Computed values

formula  symmetry  system  theory  remark  volume [Å³ per atom]  lab value
alpha-quartz silicon dioxide  -  -  DFT-PBEsol  -  12.9  volume = 13.03 Å³/atom (diffraction)
Ta6Mo  I4/mmm  -  DFT-r2SCAN  -  17.7  -
L10 CoPt  -  -0.75% (001) biaxial strain  PET-OMat-S (machine-learned potential)  -  13.3  unstrained CoPt (P4/mmm): volume = 13.34 Å³/atom (diffraction)
ZrTa3Pt2Ge4  P-1  -  DFT-PBEsol  -  16.5  -
wurtzite zinc telluride  No. 186  -3% (11-20) biaxial strain  DFT-HSE06  -  28.0  unstrained ZnTe (P63mc): volume = 27.59 Å³/atom (diffraction)
AlSiO3  No. 162  under uniaxial strain of -2% in the [1-100] direction  SevenNet-l3i5+D3(BJ) (machine-learned potential)  -  10.9  -
MgMnSi  No. 129  under uniaxial strain of +1.2% in the [001] direction  DFT-r2SCAN  doubtful  15.9  -
tantalum hemicarbide  No. 62  -  DFT-PBEsol  -  13.6  Ta2C (P-3m1): volume = 13.77 Å³/atom (293 K, diffraction)
AlInB8P6Sb4  No. 6  under uniaxial strain of +2% in the [010] direction  DFT-HSE06  -  16.4  -
B3P2As  No. 156  -  GFN1-xTB (tight binding)  -  12.3  -
Cu2CoI4  No. 42  -  MACE-MPA-0+D3(BJ) (machine-learned potential)  -  28.7  -
CuAg5  No. 65  -1.5% (001) biaxial strain  EAM (force field)  -  16.1  -
TiNb3CN3  P3m1  -  MACE-MPA-0 (machine-learned potential)  -  10.7  -
PdCo3Ni3  No. 160  -  SevenNet-0 (machine-learned potential)  -  11.8  -
V5Ru4Co  No. 123  -0.75% (001) biaxial strain  DFT-r2SCAN  -  13.1  -
FeCuP2O6  No. 146  -  DFT-PBEsol  -  14.1  -
triuranium silicide  No. 140  -  mBEEF  -  17.5  volume = 19.77 Å³/atom (diffraction)
La2Fe4AsPN2  No. 38  spin polarization neglected  DFT-PBEsol  -  13.5  -
barium sulphide  No. 194  -  DFT-HSE06  -  32.3  BaS (Fm-3m): volume = 32.58 Å³/atom (diffraction)
Ag4HF3  No. 221  -  DFT-r2SCAN  -  14.2  -
Ba2PtNiSb2  No. 187  -  DFT-r2SCAN  -  29.2  -
barium titanium selenide  No. 221  -  DFT-r2SCAN  -  25.8  -
MgScPd2  No. 65  -  DFT-r2SCAN  -  16.9  -
PdTaF6  No. 225  -  DFT (LDA)  -  18.3  -